At the r²SCAN+rVV10 level, orthorhombic S1 Se1 Ti1 (space group #31) shows a density of states within about 0.4 eV of the Fermi level of 0.248 states/eV per atom.
According to PBEsol, Ag2ZnGeS4 (space group Pc) has a transverse speed of sound in a polycrystal of 2.115 km/s and an elastic Debye temperature of 257.4 K.
At the PBEsol level, CsCl-type PdIn (uniaxial strain ∥ [111]: +0.75%) shows a lowest optical phonon at the zone centre (negative if imaginary) of 138.3 cm⁻¹.
According to HSE06, trigonal Pb2 S1 Sn1 Te2 (space group #156) (+0.8% (0001) biaxial strain) has a calculated smallest direct gap of 0.788 eV, an energy relative to the unstrained cell of 0.853 meV/atom and a mean in-plane stress, positive in tension of 0.546 GPa.
At the HISS+SOC level, tetragonal Hf1 Mg1 Zn1 (space group #129) shows a density of states within about 0.2 eV of the Fermi level of 0.426 states/eV per atom.
According to r²SCAN+D3(BJ), α-CO (space group #198) (remark: doubtful: two programs disagree under rVV10) has a lowest optical phonon at the zone centre (negative if imaginary) of 40.26 cm⁻¹.
At the HSE12 level, cubic Pd3 Zn1 (space group #221) (+0.75% (001) biaxial strain) shows a lowest optical phonon at the zone centre (negative if imaginary) of 127.2 cm⁻¹.
According to PBEsol, Ca4YScSe6 (space group C2/m) has a volume of 24 Å³ per atom.
According to PBEsol, AgZn2GaSe4 (space group I-42m) (+2.4% uniaxial strain along [110], other dimensions held) has a calculated smallest direct gap of 0.597 eV.
At the LDA level, TiSe (space group P63/mmc) (-1% uniaxial strain along [0001]) shows a volume of 17 Å³ per atom. When unstrained TiSe (P63/mmc) is measured, the volume is 17.06 Å³/atom (diffraction).
At the PBEsol0+SOC level, MgCd4O5 (space group I-4) (-2.25% uniaxial strain along [001]) (remark: without LO-TO splitting) shows a highest zone-center phonon of 526 cm⁻¹.
According to PBEsol0, FrAg3S2 (space group P-3m1) has a calculated smallest direct gap of 3.816 eV.
According to HSE06, tetragonal Ge1 Zr2 (space group #140) has a volume of 20 Å³ per atom.
At the PBEsol level, tetragonal Cd2 In1 K1 Te4 (space group #121) shows a calculated band gap of 0.7 eV.
At the r2SCAN level, Ba3In2As3P (space group C2) shows a calculated band gap of 1.3 eV.
According to PET-MAD-S 1.6 (machine-learned potential), orthorhombic Pb2 Y1 (space group #63) (+0.75% (100) biaxial strain) (remark: without LO-TO splitting) has a highest zone-center phonon of 142 cm⁻¹.
According to rVV10, monoclinic Sb2 Te5 (space group #12) has a lattice constant b of 4.266 Å, a lattice constant c of 9.085 Å, a density of 5.656 g/cm³, a mean distance to the nearest neighbour of 2.979 Å, a β of the conventional cell of 118.1 ° and a mean distance from Sb to its 3 nearest neighbours of 2.955 Å.
According to PBEsol, In2GaAlSbAs3 (space group P1) has a bulk modulus of 58 GPa.
At the MACE-MPA-0+D3(BJ) (machine-learned potential) level, orthorhombic Cd1 Cu2 S2 Si1 Te2 (space group #42) shows a transverse speed of sound in a polycrystal of 1.830 km/s and an elastic Debye temperature of 216.0 K.
At the r²SCAN+D3(BJ) level, MgZn2Sc2O6 (space group R3m) shows a mean electronic relative permittivity of 3.844, a long-wavelength refractive index (mean over directions) of 1.961 and a birefringence (extraordinary less ordinary index) of -0.044.
According to r²SCAN0, trigonal Al3 P2 Sb1 (space group #156) (uniaxial strain ∥ [11-20]: -0.8%) has a calculated band gap of 1.6 eV.
According to r2SCAN, orthorhombic Ir1 O4 Pd1 (space group #65) (+1.5% (001) biaxial strain) has a longest distance from Pd to its first shell of neighbours of 2.044 Å and a strain normal to the (001) plane of -1.093 %.
According to r2SCAN, cubic Cd1 Mg3 (space group #221) has an electron-phonon coupling constant λ of 0.332 and an electrons' mean free path at 300 K of 18.49 nm.
At the PBEsol level, orthorhombic Cd1 Pd6 V3 Zn2 (space group #65) shows a bulk modulus of 182 GPa.
According to PBEsol, tetragonal Fe4 Pd1 Pt3 (space group #139) has a lowest optical phonon at the zone centre (negative if imaginary) of 78.22 cm⁻¹.
At the r²SCAN0 level, Ti2Ge5C7 (space group R3m) (-2.4% biaxial strain in the (0001) plane) shows a calculated band gap of 1.9 eV.
At the PBEsol level, tetragonal Hf1 Mo1 Ni1 Zr1 (space group #99) shows a formation energy of -0.2 eV per atom.
At the MS0 level, orthorhombic Ir2 Li3 Pd1 (space group #65) shows a density of states within about 0.2 eV of the Fermi level of 0.744 states/eV per atom.
According to HSE06, CaMo2O4 (space group I41/amd) (+3.6% uniaxial strain along [100], other dimensions held) has a lowest optical phonon at the zone centre (negative if imaginary) of -88.93 cm⁻¹.
According to PET-MAD-S 1.6 (machine-learned potential), monoclinic Al1 Ba2 In3 Se4 Te4 (space group #6) has a shear modulus (Hill average) of 12.23 GPa, a Young's modulus (Hill average) of 31.31 GPa, a highest zone-centre vibration of the computed cell of 347.5 cm⁻¹, an energy of mixing from BaAl2Se2Te2 and BaIn2Se2Te2 in the Cccm structure of 4.547 meV/atom, a Poisson's ratio (Hill average) of 0.280 and a longitudinal speed of sound in a polycrystal of 2.833 km/s.
At the HSE06 level, tetragonal Ni1 P2 Si1 (space group #115) (remark: doubtful: it includes the strain energy of another functional's geometry) shows a formation energy of -0.3 eV per atom.
At the r²SCAN+D3(BJ) level, PtTe (space group R-3m) (remark: without LO-TO splitting) shows a highest zone-center phonon of 178 cm⁻¹. As measured, PtTe (R-3m) has a highest zone-centre phonon of 185.1 cm⁻¹ (film, Raman).